Calculated properties

formula & space group & case & method & result & experiment \\
\hline
trigonal C2 Mo1 Si1 (11-20) & P3m1 & film thickness 6.2 Å & LDA & density of states within about 0.2 eV of the Fermi energy 0.340 states/eV per atom & - \\
trigonal Al2 Ga1 N3 & P-3m1 & neutral interstitial N, cell size N_atoms = 24 & LDA & calculated largest eigenvalue gap in the neighborhood of the Fermi level 2.318 eV; calculated energy gap between occupied and unoccupied states 0.000 eV & Al2 Ga1 N3 (alloy, P63mc): band gap = 4.87 eV (film, optical transmittance and reflectance) \\
graphite (C) & P63/mmc & substitutional Si atom (site 1 of 2), 1 out of 36 & rev-vdW-DF2 & unit-cell edge length a 2.488 Å; unit-cell edge length c 6.586 Å; average of the 3 shortest interatomic distances from the doping site 1.745 Å; ΔV_atom/V_atom 1.889 % & - \\
Cu & - & - & PBEsol & Poisson's ratio νH in the Hill approximation 0.350; longitudinal wave velocity of the polycrystalline aggregate 5.085 km s⁻¹; vt (polycrystal) 2.440 km s⁻¹; elastic Debye temperature θD 363.7 K & Poisson's ratio = 0.35 (298 K), longitudinal speed of sound = 4.76 km/s (293 K, ultrasonic), transverse speed of sound = 2.325 km/s (polycrystal, 295 K), Debye temperature = 343 K (low-temperature value) \\
hexagonal Al1 Cu1 (11-20) & P-6m2 & film thickness 5.5 Å & PBEsol & density of states within about 0.2 eV of the Fermi energy 0.485 states/eV per atom & - \\
trigonal C1 Ge1 Si2 & P3m1 & B on the C site, 1 out of 9 & PBEsol & unit-cell edge length a 3.429 Å; unit-cell edge length c 5.976 Å; average of the 4 shortest interatomic distances from the doping site 2.060 Å; ΔV_atom/V_atom 0.821 % & - \\
MoSi2-type Hf2Cu & I4/mmm & (001) surface, 22.0 Å film & PBEsol & surface energy 2.75 J/m2 & - \\
rhombohedral C1 Hf1 N1 Nb1 & R3m & O on the N site, 1 out of 7 & LDA & density of states within about 0.4 eV of the Fermi energy 0.318 states/eV per atom & - \\